At the DFT (PBEsol) level, tetragonal YNi2Cu4 in I4/mmm shows a density of states within about 0.2 eV of the Fermi energy of 0.511 states/eV per atom, a G_VRH of 53.78 GPa, an E_Hill of 143.8 GPa, an elastic modulus C11 of 202.7 GPa, an elastic modulus C12 of 147.3 GPa and an elastic modulus C13 of 88.26 GPa.
At the vdW-DF level, TiRhP in F-43m shows an electron band mass of 0.63 m_e.
According to DFT (PBEsol), WAu5 in Cmmm has a volume of 16.8 Å^3/atom.
According to DFT-LDA, CuZnAs in P63mc (+0.8% biaxial strain in the (11-20) plane) has a volume of 17.3 Å^3/atom.
According to LAK, Pb3Si5 in Cm has a volume of 28.3 Å^3/atom.
According to DFT (r2SCAN), tetragonal Y3Ru2Au in P4/mmm (uniaxial [100] strain of +1.5%) has a density of states within about 0.2 eV of the Fermi energy of 0.514 states/eV per atom, a strain energy of 1.741 meV/atom and a uniaxial normal stress (compression negative) of 1.728 GPa.
According to WC, tetragonal CrCoPd2 in P4/mmm has a net magnetic moment μ of 1.22 Bohr magnetons per atom.
At the DFT (r2SCAN) level, trigonal GaAl5N3As3 in P3m1 shows a ΔHf of -0.66 eV per atom.
According to DFT (r2SCAN), rhombohedral Cu2Pb3Se2Te3 in R3m (remark: without LO-TO splitting) has a highest phonon wavenumber at q = 0 (without LO–TO splitting) of 142 cm⁻¹.
At the WC level, PdIn in Pm-3m (-1% biaxial strain in the (111) plane) shows a density of states within about 0.2 eV of the Fermi energy of 0.343 states/eV per atom, a mean carrier speed at the Fermi energy of 10.13 10⁵ m/s, a strain energy of 2.352 meV/atom and an average of the two in-plane principal stresses (tension taken as positive) of -2.255 GPa.
According to DFT (PBEsol), tetragonal Hg2SiTe4 in I-42m has a min. optical phonon freq. at Γ (imag. as negative) of 35.55 cm⁻¹.
At the DFT (PBEsol) level, tetragonal Cs2SnCl2I2 in I4/mmm shows a volume of 41.2 Å^3/atom.
According to hybrid DFT (HSE06), orthorhombic TaGe2 in Fddd has a volume of 16.1 Å^3/atom. In the lab, TaGe2 (P6222) shows a volume of 15.79 Å³/atom (diffraction).
According to EAM (force field), tetragonal W2MoAl in P42/mmc has a G_VRH of 115.9 GPa, an E_Hill of 304.4 GPa, an elastic modulus C11 of 488.9 GPa, an elastic modulus C12 of 171.6 GPa, an elastic modulus C13 of 166.6 GPa and an elastic modulus C33 of 453.6 GPa.
According to DFT (PBEsol), In2Ga3As2Sb3 in R3m (+1% biaxial strain in the (10-10) plane) has a volume of 28.8 Å^3/atom.
According to DFT (PBEsol), orthorhombic Sr2AuCu in Amm2 has a min. optical phonon freq. at Γ (imag. as negative) of 83.62 cm⁻¹, an e-ph coupling constant of 0.213 and an electronic mean free path at room temperature of 12.65 nm.
At the DFT (r2SCAN) level, tetragonal Pd5In in P4/mmm (at the lattice parameters of Au5In) shows a mean distance to the closest neighbouring atom of 2.835 Å and an average distance from the Pd site to its 10 nearest neighbors of 2.900 Å.
At the hybrid DFT (HSE06) level, tetragonal Sc4BiSb3Te4 in I4mm shows a volume of 27.2 Å^3/atom.
According to SCAN, tetragonal AuBiW2O8 in I-4 (remark: doubtful: it includes the strain energy of another functional's geometry) has a ΔHf of -1.66 eV per atom.
At the DFT (PBEsol) level, tetragonal Al3PAs2 in I-4m2 (remark: doubtful) shows an electron band mass of 0.31 m_e.
According to hybrid DFT (HSE06), tetragonal Sr2MgCrO6 in I4/m (remark: doubtful) has a computed min. direct gap of 1.482 eV and a directionally averaged hole effective mass (harmonic mean) of 1.255 m_e.
At the DFT (r2SCAN) level, monoclinic Pb3ZnTe4 in C2/m shows a theoretical density of 7.801 g/cm³, a mean distance to the closest neighbouring atom of 3.050 Å, a lattice constant a of 14.87 Å, a lattice parameter b of 4.465 Å, a unit cell dimension c of 7.808 Å and a β angle of the conventional unit cell of 100.5 degrees.
According to DFT (r2SCAN), cubic RbH in Pm-3m has a computed band gap Eg of 2.94 eV. Experiment gives RbH (Fm-3m) an optical gap of 4.91 eV (at an unstated temperature, by optical transmission).
According to SCAN+rVV10, trigonal VMoAs2 in P-3m1 has a density of states within about 0.2 eV of the Fermi energy of 0.514 states/eV per atom and a mean carrier speed at the Fermi energy of 3.627 10⁵ m/s.
At the rMS-RPBEl level, cubic PtGe2 in Fm-3m shows a ΔHf of -0.40 eV per atom.
According to DFT (r2SCAN), cubic Li3N in Pm-3m (under uniaxial strain of +2% in the [001] direction, other dimensions fixed) has a computed band gap Eg of 1.12 eV. Measurements on unstrained Li3N (P6/mmm) find a band gap of 2.2 eV (300 K).
According to PBEsol+DMFT, MoWFe8 in Cmmm has a largest lasting magnetic moment of any d shell in the paramagnetic regime of 2.012 μ_B and an instantaneous d-shell moment (maximum over sites) of 2.476 μ_B.
At the vdW-DF2 level, KRbH2F4 in I422 shows a volume of 15.0 Å^3/atom.
At the DFT (PBEsol) level, cubic Ca4Fe in Pm-3m shows a net magnetic moment μ of 0.37 Bohr magnetons per atom.
At the PBEsol+D3(BJ) level, trigonal ordered Mg0.25Cd0.75S in P3m1 (uniaxial [0001] strain of +3%) shows a strain energy of 3.771 meV/atom and a uniaxial normal stress (compression negative) of 1.800 GPa.
At the vdW-DF2 level, cubic Ba2CdSbO6 in Fm-3m shows a computed band gap Eg of 0.00 eV.
At the DFT-LDA level, monoclinic HfZr5C in Cm (remark: doubtful: it includes the strain energy of another functional's geometry) shows a ΔE_mix vs. P-31m Hf6C and P-31m Zr6C of 3.060 meV/atom.